{"compound": "ordered NdAl0.5Ga0.5O3", "space_group": "R-3", "system": "under biaxial strain of +3% in the (0001) plane", "method": "PW91", "calculated bandgap energy [eV]": 0.00}
{"compound": "IrPd3Si4", "space_group": "Pm", "system": "under uniaxial strain of +3% in the [001] direction", "method": "DFT-PBE", "maximum distance from Pd to its first-shell neighbors [Å]": 3.004, "avg. transverse strain ε_T [%]": -1.143}
{"compound": "Al2NP", "space_group": "R3m", "system": "50% unlike-species pairs, Pm ordering", "method": "DFT-PBE", "density of electronic states g(E) within roughly 0.4 eV on either side of the Fermi level [states/eV per atom]": 0.086}
{"compound": "zinc-blende MnN", "space_group": "F-43m", "system": "+1% biaxial strain in the (110) plane", "method": "DFT-PBEsol", "volume [Å³ per atom]": 9.3}
{"compound": "PtWSe4", "space_group": "P2/m", "method": "rev-vdW-DF2", "density [g cm⁻³]": 8.915, "average nearest-neighbour interatomic distance [Å]": 2.542, "unit cell dimension a [Å]": 5.554, "cell parameter along the b axis [Å]": 3.547, "lattice constant c [Å]": 6.572, "∠(a, c) of the conventional cell [deg]": 91.79}
{"compound": "ZnF2", "space_group": "Fm-3m", "method": "HSE06@PBE", "calculated bandgap energy [eV]": 5.78, "expt.": "ZnF2 (P42/mnm): band gap 7.0 eV"}
{"compound": "Ni2Ge", "space_group": "P63/mmc", "system": "P = 1.5 GPa", "method": "LDA (VWN)", "calculated bandgap energy [eV]": 0.00}
{"compound": "rhombohedral B13C2", "method": "DFT-PBE", "heat of formation [eV/atom]": -0.09}
{"compound": "K2InAs", "space_group": "P63/mmc", "system": "fixed K2NaAs cell", "method": "DFT-PBEsol", "density of electronic states g(E) within roughly 0.2 eV on either side of the Fermi level [states/eV per atom]": 0.407}
{"compound": "monoclinic HfO2", "space_group": "P21/c", "system": "under biaxial strain of +0.75% in the (001) plane", "method": "DFT-PBEsol", "remark": "doubtful", "hole effective mass (harmonic mean over directions) [m_e]": 2.485}
{"compound": "lithiophilite (LiMnPO4)", "system": "under biaxial strain of +1.2% in the (001) plane", "method": "DFT-PBE", "hole effective mass (harmonic mean over directions) [m_e]": 3.051, "maximum site-projected spin moment [μB]": 4.531, "strain energy [meV per atom]": 1.446, "⟨σ_∥⟩ (tension positive) [GPa]": 2.113, "expt.": "unstrained LiMnPO4 (olivine, Pnma): ordered moment 4.29 μB (for Mn)"}
{"compound": "FeGa2", "space_group": "P4/mmm", "method": "DFT-PBEsol", "calculated bandgap energy [eV]": 0.00}
{"compound": "ordered Hf0.5Ti0.5N", "space_group": "P4/mmm", "system": "under biaxial strain of +1% in the (001) plane", "method": "DFT-PBEsol", "out-of-plane strain normal to (001) [%]": -0.454}
{"compound": "CsCl-type SiCo", "space_group": "Pm-3m", "method": "DFT (LDA)", "density of electronic states g(E) within roughly 0.2 eV on either side of the Fermi level [states/eV per atom]": 0.975, "avg. Fermi velocity v_F [10⁵ m/s]": 2.722, "spin polarization near the Fermi level [%]": -23.07, "maximum site-projected spin moment [μB]": 0.151}
{"compound": "YSi", "space_group": "Pm-3m", "method": "DFT-PBE", "density of electronic states g(E) within roughly 0.2 eV on either side of the Fermi level [states/eV per atom]": 1.040, "avg. Fermi velocity v_F [10⁵ m/s]": 4.393, "ΔE relative to Cmcm [meV per atom]": 437.1}
{"compound": "NaCl-type TlBr", "system": "under uniaxial strain of +1.2% in the [001] direction", "method": "DFT-PBE", "strain energy [meV per atom]": 0.518, "stress along the uniaxial loading direction (positive for tension) [GPa]": 0.350}
{"compound": "FePdNi6", "space_group": "P4/mmm", "system": "+3% biaxial strain in the (001) plane", "method": "PET-OMat-S (machine-learned potential)", "volume [Å³ per atom]": 11.8}
{"compound": "TaRe2S5Se", "system": "sheet, +1.2% uniaxial strain in its plane, at right angles to a shortest lattice vector", "method": "DFT-PBE", "transverse in-plane strain ε_trans [%]": -0.397}
{"compound": "TaW", "space_group": "Cmmm", "system": "-1.2% biaxial strain in the (001) plane", "method": "rev-vdW-DF2", "density of electronic states g(E) within roughly 0.2 eV on either side of the Fermi level [states/eV per atom]": 0.723, "avg. Fermi velocity v_F [10⁵ m/s]": 6.574, "strain energy [meV per atom]": 4.502, "⟨σ_∥⟩ (tension positive) [GPa]": -3.945}
{"compound": "Au3Cu", "space_group": "Pm-3m", "method": "EAM (force field)", "volume [Å³ per atom]": 15.7, "expt.": "volume 17.07 Å³/atom (diffraction)"}
{"compound": "H2HgSnO4", "space_group": "Pmc21", "method": "HSE06@PBE", "calculated direct band gap [eV]": 1.718}
{"compound": "CaTiO3", "space_group": "I4/mcm", "system": "fixed SrTiO3 cell", "method": "DFT-PBEsol", "largest normal-mode wavenumber at the simulation cell's Brillouin-zone center [cm-1]": 769.6}
{"compound": "rock-salt BaTe", "space_group": "Fm-3m", "system": "+2.4% uniaxial strain along [001]", "method": "PET-OMat-S (machine-learned potential)", "volume [Å³ per atom]": 45.4, "expt.": "unstrained BaTe (Fm-3m): volume 42.62 Å³/atom (diffraction)"}
{"compound": "YHfNO2", "space_group": "Pmma", "method": "MACE-MPA-0 (machine-learned potential)", "remark": "without LO-TO splitting", "highest phonon wavenumber at q = 0 (without LO–TO splitting) [cm-1]": 913}